DFT results

At the HSE06+D3 level, SnS2 [Pmmn] shows a theoretical smallest direct band-gap energy Eg,dir of 1.15 eV, a theoretical SOC-corrected band gap of 0.91 eV, a volumetric mass density of 4.60 g/cc and an energy relative to competing phases of 79 meV/atom. As measured, SnS2 (P-3m1) has a smallest direct gap of 2.88 eV (optical measurement) and a band gap of 2.34 eV (indirect absorption edge at 5-300 K). As measured, SnS2 (α) has a density of 4.5 g/cm³.
According to G0W0 with spin-orbit coupling, zinc chromate [Cmcm, No. 63] has a theoretical bandgap of 3.81 eV.
According to PBEsol, harmonic, GeHfTe [P4/nmm, No. 129] (element: Te) has a 1D u_rms (Te, 298 K, PBEsol) of 0.068 Å.
At the r2SCAN meta-GGA level, TiTa2O7 [Cm] shows a magnetic moment of 0.00 μB/atom.